Simulation summary

Calculations on ZrTe (zirconium monotelluride) [P6̄m2] with r2SCAN+D4 yield a volume of 24 Å³ per atom. As measured, ZrTe (P-6m2) has a volume of 23.63 Å³/atom (diffraction).

With r²SCAN, we obtain for Cs₂TiN₂ [Ibam] a volume of 25 Å³ per atom.

With r²SCAN, we obtain for BaIr₂ [Fd3̄m] a volume of 20 Å³ per atom.

With r2SCAN+rVV10, we obtain for Cs4BeN2 [R-3m] (no spin) a volume of 27 Å³ per atom.

With r²SCAN, we obtain for K₄OCl₂ [C2/m] a volume of 27 Å³ per atom.

Calculations on Ac₂MgZrO₆ [P2₁/c] with r²SCAN yield a volume of 14 Å³ per atom.

With HSE06, we obtain for Na₂Ca₃AgAs₃ [Amm2] a volume of 23 Å³ per atom.

Calculations on ZnAs₂ (zinc diarsenide) [P2₁/c] with r2SCAN+rVV10 yield a volume of 23 Å³ per atom. Experimentally, it has a volume of 23.29 Å³/atom (diffraction).

With r²SCAN, we obtain for SrSnGeSe₃S [Ama2] a volume of 28 Å³ per atom.

Calculations on MgAuBi [F4̄3m] with r²SCAN yield a volume of 24 Å³ per atom.

Calculations on Y₂C₂Se [C2/m] with r2SCAN+rVV10 yield a volume of 18 Å³ per atom.

With r2SCAN+rVV10, we obtain for VO(AsO4) [P4/n] a volume of 12 Å³ per atom. In experiments on VO(AsO4) (P21/c), the volume is 11.92 Å³/atom (298 K, diffraction).

Calculations on Ag2BrCl [P4mm] with vdW-DF-cx yield a volume of 22 Å³ per atom.

Calculations on Mg₂Pd₂Sn [R3̄m] with PBEsol yield a volume of 17 Å³ per atom.

With r2SCAN+rVV10, we obtain for CoPS4 [C2/m] a volume of 19 Å³ per atom.

With r²SCAN, we obtain for FeGaN₂ [I4̄2d] a volume of 11 Å³ per atom.

With r²SCAN, we obtain for δ-titanium(II) hydride [Fm3̄m] a volume of 7 Å³ per atom. In experiments on TiH2 (Fm-3m), the volume is 7.42 Å³/atom (diffraction).

With r²SCAN, we obtain for CsRbNa₂(O₂)₂ [P3̄m1] a volume of 18 Å³ per atom.

With r²SCAN, we obtain for NaAlSn₂P₄ [I4̄] a volume of 25 Å³ per atom.

Calculations on ZrSn [F4̄3m] with r2SCAN+rVV10 yield a volume of 35 Å³ per atom.

With r²SCAN, we obtain for LiC₂O₂ [C2/m] a volume of 11 Å³ per atom.

Calculations on β-gallium sesquiselenide [Cc] with r2SCAN+rVV10 yield a volume of 25 Å³ per atom. Experiment gives Ga2Se3 (Cc) a volume of 24.56 Å³/atom (diffraction).

Calculations on CuAl4As3Se2 [I-4m2] with r²SCAN yield a volume of 22 Å³ per atom.

With r²SCAN, we obtain for K₂PtSe₂ [Immm] a volume of 27 Å³ per atom.